We ran r²SCAN+DMFT on the frontier bands at 600 K, paramagnetic on LiNi2O4 (Fd-3m) (bands: r2scan, kelvin: 600) and found that its paramagnet's gap by DMFT on the frontier bands is 0.0 eV, its paramagnet's lasting local moment along one axis by DMFT on the frontier bands is 0.4 μB and its instantaneous local moment along one axis by DMFT on the frontier bands is 0.71 μB.

When TlCrSe2 (R3m) is calculated with r2SCAN, the density is 7.29 g/cm³, the energy above competing phases is -4 meV/atom, the cohesive energy is 3.38 eV/atom and the states at Fermi level is 0.06 per eV per atom.

We ran r2SCAN on Cu3PO4 (Pmn21) and found that its energy of formation is -1.22 eV/atom.

When Eu2Pd5AuH (Amm2) is calculated with r2SCAN (remark: the magnetic order is undecided), the net moment is 0.00 μB/atom.

We ran HSEsol on HfIBr (P21/m) and found that its energy of formation is -1.11 eV/atom.

When Ba2LaCuZrO7 (I4mm) is calculated with r2SCAN, the net moment is 0.00 μB/atom.

When U9B2N9 (Cmmm) (pH: 7) is calculated with a Pourbaix diagram (r²SCAN, with tabulated energies of ions and oxides), the driving force to decompose in water at pH 7 and 0 V is 2.04 eV per atom, the share of its atoms other than O and H that dissolve or leave as gas at pH 7 and 0 V is 55 % and the volume of the solids with oxygen that it turns into at pH 7 and 0 V, over its own is 1.3.

When Tl5YS4 (R3m) is calculated with r²SCAN+rVV10, the bulk modulus is 27 GPa.

When TcCo3P2 (Pmc21) is calculated with r²SCAN+rVV10, the calculated band gap is 0.00 eV.

When LiV2O5 (C2/m) is calculated with r²SCAN+U, the density is 3.09 g/cm³ and the energy above competing phases is 166 meV/atom.

We ran PBE on GdCu3S3 (R-3) and found that its energy of formation is -0.87 eV/atom.

When HfSiPS2 (P-3m1) is calculated with r²SCAN+rVV10, the energy of formation is -1.15 eV/atom.